Simulation summary

Formula & Space group & System & Theory & Result & experiment \\
\hline
LiLu2Sb3 & P63/mmc & - & r2SCAN+rVV10 & calculated bandgap energy 0.00 eV & - \\
SrThI6 & P-31c & - & hybrid DFT (HSE06) & calculated bandgap energy 4.03 eV & - \\
Ba2ScRuO6 & Fm-3m & - & hybrid DFT (HSE06) & crystallographic density D_x 6.44 g/cm3 & - \\
InAlCm2O6 & P21/c & - & DFT (r2SCAN) & crystallographic density D_x 10.03 g/cm3; cohesive energy 6.11 eV/atom & - \\
LiMnRuBr6 & P312 & double counting: following, kelvin: 600 & PBEsol+DMFT at 600 K, paramagnetic & largest screened local moment along one axis from paramagnetic DMFT 4.8 μB & - \\
Fe(SO4)F & C2/c & - & r2SCAN+U+rVV10 & maximum local moment m_max 4.03 μB; μ_0M 0.00 T; energy by which FM order is favored over the best competing order -57.1 meV per magnetic atom & ordered moment = 4.32 μB (for Fe, 2 K, neutron powder diffraction) \\
barium hexafluoropalladate & R-3m & - & r2SCAN+rVV10 & magnetization M 0.00 Bohr magnetons per atom & - \\
Li2RhSb & F-43m & - & DFT (r2SCAN) & crystallographic density D_x 6.56 g/cm3; signed distance to the hull of all other phases (positive above) 80 meV per atom; cohesive energy 3.38 eV/atom; total density of states (TDOS) at E_F 0.44 per eV per atom & - \\